Computed values

Task: estimate the DFT-PBEsol result for a two-dimensional structure of SnO (remark: doubtful: the cells may differ in a second way, such as a distortion that only some of them made, so their differences needn't come from the stated change).
Answer: unit-cell parameter a 3.538 Å, b 4.001 Å, mean NN distance 2.193 Å, geometric thickness (center to center of the outermost atoms) 2.339 Å and average nearest-neighbor distance around O (CN = 3) 2.214 Å

Q: What does MACE-MPA-0 (machine-learned potential) give for a neutral O vacancy (V_{O}) (next to 1 Pb, 1 Sc and 1 Ta) in orthorhombic TaPb2ScO6 [Amm2, No. 38] (30-site supercell, all Δμ = 0 relative to the elemental phases)?
A: The E_f is 5.30 eV.

Task: estimate the DFT-PBEsol result for a Ti substitutional on Ga (Ti_{Ga}) in cubic GaSrLi3Te4 [P-43m, No. 215] (1 of 4 replaced) (remark: doubtful: the moment doesn't fit the electron count, so bands are partly filled on this k-mesh).
Answer: total spin magnetic moment of the cell 0.750 Bohr magnetons and maximum local spin moment 0.594 Bohr magnetons

Task: estimate the DFT-PBE result for an Al substitutional on Si (Al_{Si}) (site 5 of 5) in monoclinic Ge3Si5 [Pm, No. 6] (1 of 20 replaced).
Answer: substitution energy 0.57 eV

Q: What does revPBE give for the (11-20) facet of trigonal Al2GaP3 [P3m1, No. 156] (film thickness 3.9 Å)?
A: The conduction band minimum below the vacuum level is 3.51 eV.

Q: What does DFT-PBE give for a neutral Cl vacancy (V_{Cl}) (site 1 of 3) in orthorhombic RbTl5Cl5Br [Pmmm, No. 47] (24-site supercell, all Δμ = 0 relative to the elemental phases)?
A: The E_f is 3.22 eV.

Q: What does DFT-r2SCAN give for a substitutional Sb dopant (Sb_{Si}) in β-tin Si [I41/amd, No. 141] (1 of 48 replaced)?
A: The substitution energy is 0.72 eV.

Task: estimate the PET-MAD-S 1.6 (machine-learned potential) result for a neutral Cu-on-Be antisite (Cu_{Be}) in cubic CdCuBe4 [F-43m, No. 216] (24-site supercell, all Δμ = 0 relative to the elemental phases).
Answer: E_f -0.27 eV

Q: What does DFT-PBEsol give for tetragonal HfO2?
A: The unit-cell parameter a is 3.552 Å, the unit-cell parameter c is 5.131 Å and the volumetric mass density is 10.80 g/cc.
Experimentally, HfO2 (tetragonal, P42/nmc) has a density of 10.01 g/cm³ (high-temperature phase).

Q: What does rev-vdW-DF2 give for a neutral S vacancy (V_{S}) in trigonal Mo2STe3 [P3m1, No. 156] (24-site supercell, all Δμ = 0 relative to the elemental phases)?
A: The E_f is 3.65 eV.

Q: What does DFT-PBEsol give for trigonal Sn2CuAu [P-3m1, No. 164]?
A: The unit-cell parameter a is 4.231 Å and the unit-cell parameter c is 5.234 Å.
As measured, it has a = 4.26, c = 5.269 Å (single crystal, X-ray diffraction).

Q: What does DFT-r2SCAN give for the (001) surface of CoNiAl2 [P21] (18.3 Å film)?
A: The mean NN distance is 2.369 Å, the slab thickness between the outermost nuclei is 17.45 Å and the smallest interatomic separation is 2.326 Å.

Q: What does r2SCAN+D3(BJ) give for the (110) facet of cubic BAs [F-43m, No. 216] (film thickness 5.1 Å)?
A: The work function Φ is 5.67 eV.

Q: What does SCAN give for the (010) facet of monoclinic Bi3SbSe3Te3 [Cm, No. 8] (film thickness 4.2 Å)?
A: The calculated direct band gap is 1.537 eV.

Task: estimate the DFT-PBEsol result for the (001) surface of CoCuTe4 [P21/c] (9.5 Å film).
Answer: work function Φ 4.62 eV

Q: What does DFT (LDA) give for the (100) facet of tetragonal In [I4/mmm, No. 139] (film thickness 6.7 Å) (remark: doubtful: it includes the strain energy of another functional's geometry)?
A: The surface energy γ is 0.56 J m-2.
In experiments on In (I4/mmm), the mean surface energy is 0.63 J/m² (generally measured just below melting point).